{"formula": "ordered Mg0.25Zn0.75S0.5Te0.5", "sg": "Pm, #6", "xc": "HSE", "remark": "doubtful: it includes the strain energy of another functional's geometry", "enthalpy of formation [eV/atom]": -0.8}
{"formula": "Co5Ni3Si4 (cobalt nickel silicide)", "sg": "Pm, #6", "case": "As_Si defect (site 4 of 4), 1 in every 8 substituted", "xc": "GGA-PBEsol", "substitution energy [eV]": 1.1}
{"formula": "BaInTeO6", "sg": "P312", "case": "(11-20) surface, 5.5 Å film", "xc": "LDA", "work function [eV]": 7.4}
{"formula": "Mg4Pd2Ag3", "sg": "P-3m1", "case": "(10-10) surface, 3.9 Å film", "xc": "r2SCAN+D3(BJ)-ATM", "E_surf [J m⁻²]": 1.3}
{"formula": "ScPd5Zn4", "sg": "P4/mmm", "xc": "HSE", "remark": "doubtful: it includes the strain energy of another functional's geometry", "enthalpy of formation [eV/atom]": -0.8}
{"formula": "ordered Sn0.5Ge0.4375Si0.0625", "sg": "P1, #1", "case": "As_Sn defect (site 3 of 8), 1 in every 16 substituted", "xc": "vdW-DF-cx", "DOS near EF (about ±0.4 eV) [states/eV per atom]": 0.199}
{"formula": "CaAg2TeSe4", "sg": "Imma", "case": "neutral Ag vacancy (site 2 of 2), 32-atom cell, from the pure elements", "xc": "SevenNet-l3i5 (machine-learned potential)", "defect formation energy [eV]": 0.2}
{"formula": "Ba5V5O14", "sg": "P-3m1", "case": "Ta substituting for V (site 2 of 3), 1 in 5", "xc": "LDA", "remark": "doubtful: it includes the strain energy of another functional's geometry", "substitution energy [eV]": 0.0}
{"formula": "Ta4N5", "sg": "I4/m", "case": "C substituting for N (4-fold site), 1 in 20", "xc": "optPBE-vdW", "DOS near EF (about ±0.4 eV) [states/eV per atom]": 0.195}
{"formula": "intermetallic CaIn2Bi2", "sg": "P6_3/mmc, #194", "xc": "LDA", "remark": "doubtful: it includes the strain energy of another functional's geometry", "enthalpy of formation [eV/atom]": -0.3}
{"formula": "ordered Mg0.5Zn0.5Se0.5Te0.5", "sg": "R3m, #160", "xc": "WC", "computed widest band gap in the vicinity of the Fermi level [eV]": 1.601, "computed electronic gap between occupied and empty levels [eV]": 1.601}
{"formula": "Sr2MnSi2O7", "sg": "P-421m", "case": "neutral Mn vacancy, 48-atom cell", "xc": "PBE0-1/3", "computed widest band gap in the vicinity of the Fermi level [eV]": 4.091, "computed electronic gap between occupied and empty levels [eV]": 4.091, "net μ_spin per cell [μB]": 13, "maximum local spin moment [μB]": 4.277}
{"formula": "intermetallic Au5AgGa", "sg": "P4/mmm, #123", "case": "neutral Ga_Ag defect, pure-element reservoirs, 28-atom supercell", "xc": "GGA-PBEsol", "defect formation energy [eV]": -0.1}
{"formula": "NiAs-type CuSn", "xc": "HSEsol", "volume per atom [Å3/atom]": 18, "observed": "volume = 19.33 Å³/atom (diffraction)"}
{"formula": "Y4BiTe3 (yttrium bismuth telluride)", "sg": "I4/mmm, #139", "case": "neutral Bi_Te defect (site 1 of 2), 40 atoms/cell", "xc": "HSE", "remark": "doubtful: the average over energy may be far from the value at the Fermi level itself, and can even change the other way", "DOS near EF (about ±0.4 eV) [states/eV per atom]": 0.431}
{"formula": "intermetallic CaAu4Cd2(100) surface", "sg": "I4/mmm, #139", "case": "3.5 Å thick film", "xc": "HSE12", "remark": "doubtful", "DOS near EF (about ±0.2 eV) [states/eV per atom]": 0.389}
{"formula": "Sn2As2Te5", "sg": "P-3m1", "case": "S substituting for Te (next to 3 As), 1 in 20", "xc": "rVV10", "substitution energy [eV]": -0.2}
{"formula": "Sc3Pt2Zn9", "sg": "C2/m", "case": "neutral Zn vacancy (8-fold site), 28-atom cell, from the pure elements", "xc": "BEEF-vdW", "remark": "doubtful: it includes the strain energy of another functional's geometry", "defect formation energy [eV]": 0.3}
{"formula": "Lu5O12SbTe", "sg": "P1, #1", "xc": "r2SCAN+rVV10", "remark": "doubtful: it includes the strain energy of another functional's geometry", "ΔE_mix vs. R-3 Sb6TeO12 and R-3 Lu6TeO12 [meV per atom]": 22.68}
{"formula": "cubic GaP", "case": "Cu_Ga defect, 1 in every 27 substituted", "xc": "r2SCAN+rVV10", "remark": "doubtful: the moment doesn't fit the electron count, so bands are partly filled on this k-mesh", "computed widest band gap in the vicinity of the Fermi level [eV]": 1.465, "computed electronic gap between occupied and empty levels [eV]": 0.000, "observed": "undoped GaP (sphalerite, F-43m): band gap = 2.24 eV (298 K)"}
{"formula": "HoCuAs2 (holmium copper arsenide)", "sg": "P4/nmm, #129", "case": "(101) face, 3.6 Å thick film", "xc": "GGA-PBEsol", "magnetic moment [Bohr magnetons per atom]": 0.9}
{"formula": "intermetallic SrAgAl6", "sg": "P4/mmm, #123", "case": "neutral v_Sr defect, pure-element reservoirs, 32-atom supercell", "xc": "OFR2", "remark": "doubtful: it includes the strain energy of another functional's geometry", "defect formation energy [eV]": 2.9}
{"formula": "intermetallic CaCu4Zn2", "case": "(101) thin film, thickness: approx. 8 Å, indexing: ordered cell", "xc": "GGA-PBEsol", "lattice parameter a [angstrom]": 6.372, "b lattice parameter [angstrom]": 8.062, "average nearest-neighbour interatomic distance [angstrom]": 2.469, "thickness between the outermost atoms [angstrom]": 5.979}
{"formula": "intermetallic Pd6Au5In", "sg": "Immm, #71", "xc": "r²SCAN", "DOS near EF (about ±0.4 eV) [states/eV per atom]": 0.410}
{"formula": "LaYRh4Si4", "sg": "P4/mmm", "xc": "r²SCAN", "DOS near EF (about ±0.4 eV) [states/eV per atom]": 0.445}
{"formula": "Pd5Ag4", "sg": "I4/mmm", "case": "(100) surface, 16.8 Å film", "xc": "HSE", "work function [eV]": 4.5}
{"formula": "Cd4Hg2Se3Te3", "sg": "P3m1", "case": "Ag substituting for Hg (next to 1 Se and 3 Te), 1 in 6", "xc": "GGA-PBEsol", "substitution energy [eV]": 0.5}
{"formula": "Ru2PtNiSi4", "sg": "Amm2", "xc": "r²SCAN", "volume per atom [Å3/atom]": 13}
{"formula": "SnPt3S2Se6", "case": "neutral Se vacancy (site 6 of 6) in a sheet, 36-atom cell", "xc": "HSE", "remark": "doubtful", "computed widest band gap in the vicinity of the Fermi level [eV]": 0.830, "computed electronic gap between occupied and empty levels [eV]": 0.830}
{"formula": "Hf3CoSi3", "sg": "C2/m", "case": "Sb substituting for Si (next to 3 Co, 5 Hf and 1 Si), 8.33% Sb", "xc": "r²SCAN", "remark": "doubtful: the average over energy may be far from the value at the Fermi level itself, and can even change the other way", "DOS near EF (about ±0.4 eV) [states/eV per atom]": 0.494}
{"formula": "Cu2GeS3", "sg": "Imm2, #44", "case": "Bi_Ge defect, 1 in every 5 substituted", "xc": "PET-OMat-S (machine-learned potential)", "substitution energy [eV]": 0.6}
{"formula": "intermetallic Y3ScAl4", "sg": "P4/mmm, #123", "xc": "PET-OMat-S (machine-learned potential)", "remark": "without LO-TO splitting", "ω_max(Γ) [cm^-1]": 261}